First-principles data

| compound | symmetry | case | experimental value | theory | remark | result |
|---|---|---|---|---|---|---|
| MnFe5Co | Cm | +1.5% biaxial strain in the (100) plane | - | MEAM (force field) | - | ΔE vs. the undeformed cell 5.902 meV atom⁻¹; mean in-plane stress σ$_∥$ (positive = tensile) 5.231 GPa |
| HfZrGeN | R3m, #160 | under uniaxial strain of +3% in the [0001] direction | - | DFT (PBEsol) | doubtful | ΔE vs. the undeformed cell 5.589 meV atom⁻¹ |
| ordered Ta$_{0.5}$Nb$_{0.5}$O$_2$ | Cmmm, #65 | - | - | SevenNet-l3i5 (machine-learned potential) | - | modulus of rigidity (Hill average) 69.47 GPa; polycrystalline Young's modulus (Hill) 188.7 GPa; Poisson's ratio (Voigt–Reuss–Hill average) 0.358; polycrystalline longitudinal elastic wave velocity v$_l$ 6.396 km/s; S-wave velocity of the polycrystalline material 3.009 km/s; θ$_D$ from elastic constants 438.1 K |
| Mg2SSe | P-4m2 | - | - | DFT (LDA) | - | CBM effective mass 0.22 m0 |
| MoBi$_2$O$_6$ | Cmce, #64 | at 12 gigapascals | MoBi2O6 (Pca21) at ambient pressure: volume = 13.59 Å³/atom (diffraction) | MACE-MPA-0 (machine-learned potential) | - | volume per atom 13 Å³ per atom |
| ordered PbGe$_{2.5}$Si$_{2.5}$ | P3m1, #156 | (0001)-plane biaxial strain: +1.6% | - | DFT (r2SCAN) | - | ε$_⊥$ (normal to the (0001) plane) -0.661 % |
| CuAu-ordered GaAlN2 | P-4m2 | - | - | PBE+D3(BJ) | - | orientationally averaged effective hole mass (harmonic average) 0.510 m0; modulus of rigidity (Hill average) 111.4 GPa; polycrystalline Young's modulus (Hill) 279.2 GPa; elastic stiffness coefficient c$_{11}$ 373.0 GPa; elastic stiffness coefficient c$_{12}$ 49.77 GPa |
| ZrTiO4 | Pmmm | -1% uniaxial strain along [001] | - | DFT (r2SCAN) | doubtful | CBM effective mass 0.97 m0 |